Simulation summary

formula	symmetry	system	functional	remark	calculated band gap [eV]	measured
MnRu2As	P4/mmm	spins 120° spiral	HSE06	-	0.0	-
Si4CSn2Ge	P1	Cm order with 33% unlike pairs	HSE06	-	0.0	-
tetragonal CuMnYSb2	I-4m2	-	HSE06	not the ground state	0.0	-
tetragonal ordered GeCdS0.5Te1.5	P4/mmm	-	r2SCAN	-	0.0	-
tetragonal PbFeCa2O6	I4/m	-	LDA+SOC	not the ground state	0.0	-
monoclinic TiTaSi3C5	Cm	-2% [001] uniaxial strain	r2SCAN	-	0.0	-
rhombohedral MnTeS2	R-3m	+1% isotropic strain within the (0001) plane	PBEsol	-	0.0	-
trigonal Pt2RhRu5	P3m1	-	TM	-	0.0	-
monoclinic CdGeCl4	C2/m	using the CdGeBr4 cell parameters	HSE06	-	4.0	-
tetragonal Ag2PdY3	P4/mmm	-	WC	-	0.0	-
Ga2ScAlO6	C2/m	-	vdW-DF2	-	1.4	-
rhombohedral bismuth ferrite	R3c	+1% isotropic strain within the (11-20) plane	HSE06	-	3.5	-
rhombohedral ordered Hg0.25Mg0.75S	R3m	-	HSE06	-	2.3	-
triclinic C3S8	P-1	P = 3 GPa	HISS	-	2.2	-
orthorhombic Pt2Ni	Cmmm	-	PBEsol+SOC	-	0.0	-
tetragonal AlCdPt6	P4/mmm	-	HSE06	-	0.0	-
chalcopyrite silver gallium sulfide	-	-0.8% isotropic strain within the (110) plane	RS-DDH	-	2.2	unstrained AgGaS2 (I-42d): band gap = 2.62 eV (298 K)
orthorhombic SnI2 (tin(II) iodide)	Pnma	-	r2SCAN+rVV10	-	2.3	SnI2 (C2/m): band gap = 2.4 eV
monoclinic Cd6S2Se3Te	Cm	(001) in-plane biaxial strain of +1.6%, no out-of-plane cell relaxation	GW (G0W0 from r2SCAN)	-	1.3	-
tetragonal ordered CdSe0.5Te0.5	P-4m2	-	rSCAN	-	0.9	-
monoclinic TiHfCSi	Pm	-	r2SCAN-L	-	0.0	-
Ni2Al3	P63/mmc	at 6 GPa	LAK	-	0.0	-
rhombohedral ZnCN2 (zinc cyanamide)	R-3m	-1% [1-100] uniaxial strain	HSE06	-	3.3	unstrained ZnCN2 (I-42d): band gap = 4.32 eV (indirect gap)
SrLa2Ag3Au3	P-62m	-	HSE06	-	0.0	-